First-principles data

## AsAuO2 in P2_1/m, #11
PBEsol results
cell volume per atom: 14.5 A^3/atom

## Na2MnSnI6 in R3
PBEsol results
cell volume per atom: 35.9 A^3/atom

## MgCu2SnSeTe3 in Cm
HSE06 results
cell volume per atom: 28.6 A^3/atom

## Cd3S2Te in Imm2, #44
MS1 results
cell volume per atom: 28.6 A^3/atom

## rock-salt InN, uniaxial strain ε = +3% along [110]
r2SCAN results
cell volume per atom: 12.8 A^3/atom
observed: unstrained InN (P63mc): volume 15.39 Å³/atom (diffraction)

## Cd3S2Se in Imm2
Stillinger-Weber (force field) results
cell volume per atom: 25.8 A^3/atom

## W2Al in I4/mcm
HSE06 results
cell volume per atom: 15.1 A^3/atom

## ordered K0.5Na0.5F in R-3m, #166
LDA results
cell volume per atom: 20.5 A^3/atom